At the rev-vdW-DF2 level, VAu3Te4 (P-43m, #215) (using the Ag3VTe4 cell parameters) shows a theoretical min. direct gap of 0.645 eV. At the EV93 level, CdPb2STe2 (P-3m1, #164) shows a hole effective mass (harmonic mean over directions) of 0.709 m0. According to HSE06+D3(BJ), TiZr2SSe5 (Cm, #8) (at a pressure of 0.5 GPa) has an atomic volume of 22.1 Å³/atom. At the r2SCAN+D3(BJ) level, GaIn3Se4 (R3m, #160) ((0001) biaxial strain, ε = +3%) shows a strain perpendicular to the (0001) plane of -2.280 %. At the GGA-PBEsol level, Ag (silver) (Fm-3m, #225) (-1% uniaxial strain parallel to [110]) shows an electron-phonon interaction constant lambda of 0.123 and a mean free path le of conduction electrons at room temperature of 53.21 nm. In experiments on unstrained Ag (Fm-3m), the electron–phonon coupling constant is 0.1 (empirical, from tunnelling, Tc and specific heat). At the DFT-LDA level, PdIr2Ti3 (P4/mmm, #123) (remark: doubtful: it includes the strain energy of another functional's geometry) shows a ΔHf of -0.76 eV/atom. At the SCAN level, MgZn3S4 (P-43m) shows a theoretical min. direct gap of 2.954 eV. In experiments on Zn0.75Mg0.25S (alloy, P63mc), the band gap is 3.95 eV (film, 300 K, optical transmission). According to GGA-PBEsol, Ni2YGe2 (I4/mmm, #139) has an atomic volume of 15.6 Å³/atom. According to GGA-PBEsol, AgSbSe (C2/m, #12) has a DOS near EF (about ±0.2 eV) of 0.239 states/eV per atom, a GH of 14.86 GPa, an E_VRH of 39.90 GPa, a Poisson's ratio (Hill) of 0.343, a longitudinal sound speed in the polycrystalline material of 2.961 km s⁻¹ and a transverse elastic wave velocity in the polycrystal of 1.448 km s⁻¹. At the MS2 level, Si6CSn3Ge2 (C2, #5) (remark: doubtful: it includes the strain energy of another functional's geometry) shows a ΔHf of 0.30 eV/atom. At the PET-OMat-S (machine-learned potential) level, Al2In2PSbAs2 (Pm, #6) shows a lowest zone-centre optic mode frequency (negative when imaginary) of 53.10 1/cm. At the r2SCAN+D3(BJ) level, HgLiBr3 (C2/m, #12) shows a hole effective mass (harmonic mean over directions) of 1.150 m0. According to GGA-PBEsol, ZnPb2SSe2 (P3m1, #156) has an atomic volume of 30.0 Å³/atom. At the r2SCAN meta-GGA level, Zn3CdSeTe3 (R3m, #160) (remark: without LO-TO splitting) shows a highest-frequency Γ mode without LO–TO splitting of 217 1/cm. According to HSEsol, AgCuRbFrTe2 (C2/m, #12) has a hole effective mass (harmonic mean over directions) of 0.220 m0 and an E_mix (ref. FrRbAg2Te2 and FrRbCu2Te2, both P-3m1) of 5.173 meV atom⁻¹. According to r2SCAN meta-GGA, Cu4PtLa (F-43m, #216) has a ΔHf of -0.31 eV/atom. According to RPA@r2SCAN, anticotunnite lithium oxide has a ΔHf of -1.96 eV/atom. In the lab, Li2O (fluorite type, Fm-3m) shows a formation enthalpy of -142.4 kcal/mol (298 K). At the r2SCAN meta-GGA level, SnGeSe4 (C2, #5) (-3% uniaxial deformation along [100], cell otherwise fixed) shows an elastic strain energy of 2.185 meV atom⁻¹ and an axial stress under uniaxial loading (tensile positive) of -0.820 GPa. At the r2SCAN meta-GGA level, Al2PtIr (Cmmm, #65) shows a DOS near EF (about ±0.2 eV) of 0.219 states/eV per atom, a mean Fermi velocity ⟨vF⟩ of 9.724 10⁵ m/s, a direction-averaged ωp of 6.760 eV and a directionally averaged resistivity–mean free path product of 12.14 10⁻¹⁶ Ω m². According to GGA-PBEsol, CuTi2 (I4/mmm, #139) has a lowest zone-centre optic mode frequency (negative when imaginary) of 170.0 1/cm, a phonon-limited in-plane resistivity ρab at room temperature of 25.98 μΩ cm, a phonon resistivity ρph parallel to c at room temperature of 23.70 μΩ cm, an electron-phonon interaction constant lambda of 0.302 and a mean free path le of conduction electrons at room temperature of 6.794 nm. At the PBEsol+SOC level, MnMg4Se2Te3 (Imm2, #44) (remark: not the ground state) shows a largest on-site spin moment of 4.284 μ_B and a largest absolute orbital contribution to an atom's magnetic moment of 0.026 μ_B. At the EAM (force field) level, AlAgMg2 (P63/mmc, #194) shows an atomic volume of 21.0 Å³/atom. According to r2SCAN meta-GGA, InHg2CuTeS3 (P1, #1) (remark: without LO-TO splitting) has a highest-frequency Γ mode without LO–TO splitting of 299 1/cm. At the HSE06 hybrid DFT level, alpha-cristobalite SiO2 (P41212) shows an atomic volume of 15.1 Å³/atom. In experiments on it, the volume is 14.35 Å³/atom (diffraction). At the MACE-MPA-0 (machine-learned potential) level, ZnHgCd2S4 (P3m1, #156) (remark: without LO-TO splitting) shows a highest-frequency Γ mode without LO–TO splitting of 295 1/cm. At the r2SCAN+SOC level, AlCo2Ta (Fm-3m, #225) ((001) biaxial strain, ε = -2.25%) shows a net spin moment of 0.50 μB per atom. In experiments on unstrained AlCo2Ta (L2_1, Fm-3m), the saturation moment per atom is 0.375 μB. According to r2SCAN meta-GGA, In3Al3Co4Mn2 (I4/mmm, #139) has a DOS near EF (about ±0.4 eV) of 0.614 states/eV per atom, a spin polarization around the Fermi energy of -34.39 % and a largest on-site spin moment of 3.666 μ_B. At the HSE06 hybrid DFT level, HgMgS2 (P3m1, #156) shows a theoretical E_gap of 1.46 eV. At the PET-OMAD-S (machine-learned potential) level, ZnAlAsS (R3m) shows a GH of 34.70 GPa, an E_VRH of 89.34 GPa, a C11 of 123.1 GPa, a C12 of 46.33 GPa, a C13 of 39.22 GPa and a C33 of 134.0 GPa. At the DD-RSH-CAM level, MgAl2O4 (magnesium aluminate) (Imma, #74) shows a theoretical E_gap of 8.86 eV. At the rSCAN level, Al3Rh2Ta (P4mm, #99) (using the TaAg2Al3 cell parameters) (remark: doubtful: a control may not isolate what it is meant to, or may not be quite as described) shows a DOS near EF (about ±0.2 eV) of 0.430 states/eV per atom. At the GGA-PBEsol level, HfTlS2Cl (P21/m, #11) (+1.5% uniaxial strain parallel to [010]) shows a lowest zone-centre optic mode frequency (negative when imaginary) of 26.62 1/cm.